formula	symmetry	system	functional	remark	result	measured
C	Fmmm	sheet, 5 layers	r2SCAN meta-GGA	-	vacuum work function 4.30 eV	C (graphene, P63/mmc): work function = 4.6 eV (monolayer)
TaNbAsP	Imm2	(100) surface, 8.4 Å film	DFT (PBEsol)	-	density of states N(E) averaged over approximately EF ± 0.2 eV 0.606 states/eV per atom	-
ordered LaMg2.5Cd1.5	C222	-	PBEsol+D3(BJ)	-	calculated E_gap 0.00 eV	-
SrIn2SbP	P63mc	(11-20) face, 4.4 Å thick film	DFT (PBE)	-	calculated Eg (direct) 0.530 eV	-
In3GaAs2Sb2	P3m1	Ge atom occupying a Ga lattice site (GeGa), 1 out of 4	DFT (PBEsol)	-	lattice parameter a 4.400 Å; c-axis length 14.36 Å; mean distance between the dopant and its 4 nearest neighbours 2.621 Å; per-atom volume change ΔV/V0 0.333 %	-
ZrO2	Pca21	(100) surface, 10.5 Å film	DFT (PBEsol)	-	surface formation energy 1.40 J/m²	ZrO2 (amorphous): mean surface energy = 0.7 J/m² (surface enthalpy, derived from experimental data)
PtPdTe2Se2	Pm	ultrathin sheet, thickness of 2 layers	optB88-vdW	doubtful	vacuum work function 5.42 eV	-
Ge3C	P3m1	neutral Ge-site vacancy (VGe) (next to 3 C), 36-atom supercell, Ge-rich conditions	DFT (PBE)	-	ΔEf 1.01 eV	-
TiSi (titanium monosilicide)	-	film, in (100) orientation,, roughly 7 Å in thickness, outermost Ti sites occupied by V	r2SCAN+rVV10	doubtful	vacuum work function 4.35 eV	-
wurtzite indium antimonide	-	(11-20) face, 4.7 Å thick film	PBE+D3	-	surface formation energy 0.41 J/m²	-
TiGa3O6	R3	-	optB88-vdW	-	density of states N(E) averaged over approximately EF ± 0.4 eV 0.317 states/eV per atom; DOS spin polarization near EF 89.94 %; largest local spin magnetic moment μ_spin 0.777 μ_B	-
GeSi2N4	P21/m	(010) face, 7.4 Å thick film	PBE0@PBE	-	calculated E_gap 3.10 eV	-
SnPt2S2Se4	-	ultrathin sheet	LAK	-	E_f -0.43 eV atom⁻¹	-
zinc-blende aluminum arsenide	F-43m	-	DFT (PBE)	-	calculated maximum gap around the Fermi energy 1.447 eV; calculated occupied-unoccupied gap 1.447 eV	band gap = 2.15 eV (zincblende, 298 K)
GeSi5	P2/m	As atom occupying a Ge lattice site (AsGe), 1 out of 4	AM05	doubtful: it includes the strain energy of another functional's geometry	substitutional energy 0.37 eV	-
alpha-rhodium(III) oxide	-	(0001) face, 9.3 Å thick film	DFT (PBEsol)	-	electron affinity χ 4.63 eV	-
AgCuAl	I4mm	(100) face, 7.9 Å thick film	DFT (PBE)	-	vacuum work function 4.10 eV	-
Mg2SnGeO6	Cm	-	rigid-ion Morse (force field)	-	volume 11.9 A^3/atom	-
ordered Ge0.5Si0.5O2	Cmmm	(100) face, 15.3 Å thick film	MACE-MPA-0 (machine-learned potential)	-	surface formation energy 1.13 J/m²	-
HfZrSi2O8	I-4m2	neutral O-site vacancy (VO) (site 1 of 2), supercell of 36 atoms	DFT-LDA	-	mean outward relaxation of the nearest neighbours around the defect -0.234 Å; displacement d_max of the most displaced host atom 0.246 Å	-
Al2TaNbO8	Pnc2	neutral Al vacancy (site 2 of 2), 48-atom cell, from the pure elements	r2SCAN+D3(BJ)-ATM	doubtful: it includes the strain energy of another functional's geometry	ΔEf 12.93 eV	-
In3GaP3Sb	Pm	neutral In self-interstitial (In_i), vs. pure elements, 32 atoms/cell	DFT (PBEsol)	-	ΔEf 2.29 eV	-
YInO3 (yttrium indium oxide)	R32	-	r2SCAN meta-GGA	doubtful: it includes the strain energy of another functional's geometry	E_f -2.81 eV atom⁻¹	-
CdMnZnTe3	Imm2	(010) surface, 8.8 Å film	DFT (PBEsol)	-	mean NN distance 2.645 Å; vertical distance between the film's topmost and bottommost nuclei 7.109 Å; shortest interatomic distance 2.587 Å	-